r2SCAN+rVV10 run on Li₉Cu₇Te₈ (space group F4̄3m) finished: atomic volume = 18.8 Å3/atom
r2SCAN run on BeGa₂GeAs₄ (space group I4̄2m) finished: atomic volume = 21.2 Å3/atom
r2SCAN run on TiGeF₆ (space group P2₁3) finished: atomic volume = 16.6 Å3/atom
r2SCAN run on Pt₃Hg₂Ga (space group P6/mmm) finished: atomic volume = 19.6 Å3/atom
r2SCAN run on Mn4CoAs4 (space group I4/m) finished: atomic volume = 16.7 Å3/atom
r2SCAN run on K₂CdO₂ (space group Pbcn) finished: atomic volume = 19.1 Å3/atom [experiment: volume 19.20 Å³/atom (diffraction)]
r2SCAN run on MoSb₂S (space group P2₁/m) finished: atomic volume = 24.6 Å3/atom [experiment: MoSb2S (C2/m): volume 23.48 Å³/atom (diffraction)]
r2SCAN+rVV10 run on CoZrSe (space group P4/nmm) finished: atomic volume = 18.5 Å3/atom